Calculated properties

rhombohedral cuprous ferrite was studied in AM05 (remark: doubtful: it relaxed to a cell whose proportions differ from the given one's by over 8%), where its V/N equals 9.7 A^3/atom. Measurements on it find a volume of 11.41 Å³/atom (diffraction).
Hf4TiTaSi4 (P4/m, No. 83) was studied in GGA-PBEsol, where its V/N equals 16.8 A^3/atom.
Within r2SCAN+D3(BJ), Ba3SiSe5 (I4/mcm, No. 140) is found to have a lowest ω_opt(Γ) (< 0 if imaginary) of 42.50 cm⁻¹, an orientationally averaged electronic relative permittivity εr,∞ of 5.528, a long-wavelength refractive index n∞ averaged over polarisation directions of 2.351 and a refractive index difference ne − no of 0.036.
Within DFT-LDA, In4NiCuAg6 (Cm, No. 8) is found to have a V/N of 16.8 A^3/atom.
Sn2Pd3Mg2 (R3m, No. 160) was studied in PET-OMAD-S (machine-learned potential), where its elastic stiffness coefficient c44 equals 39.02 GPa, its Hill-averaged Poisson ratio equals 0.314, its polycrystalline longitudinal elastic wave velocity vl equals 4.372 km s⁻¹, its polycrystalline transverse sound velocity equals 2.276 km s⁻¹ and its elastic Debye temperature θD equals 288.8 K.
Within GGA-PBEsol, MgK2GeSe3S (Cm, No. 8) is found to have a calculated E_gap of 2.01 eV.
Within r²SCAN, ScCuOTe (P4/nmm) is found to have a calculated E_gap of 0.78 eV.
Within PET-MAD-S 1.6 (machine-learned potential), Ca2BaI4Br2 (C2, No. 5) is found to have a formation energy per atom of -2.21 eV per atom.
Within HSE, InWTiC (P63mc, No. 186) is found to have a lowest ω_opt(Γ) (< 0 if imaginary) of 62.48 cm⁻¹.
Within PET-OMat-S (machine-learned potential), NbTa2C3 (P4/nmm, No. 129) (remark: without LO-TO splitting) is found to have a highest phonon wavenumber at q = 0 (without LO–TO splitting) of 599 cm⁻¹.
ZrTiNi2Ge4 (P4mm) (at 20 GPa) was studied in DFT-LDA, where its electronic density of states near the Fermi level (within about 0.2 eV) equals 0.611 states/eV per atom.
Within HSE, TaGe2 (P6422) (on the lattice of TaSi2) (remark: without LO-TO splitting) is found to have a highest phonon wavenumber at q = 0 (without LO–TO splitting) of 300 cm⁻¹.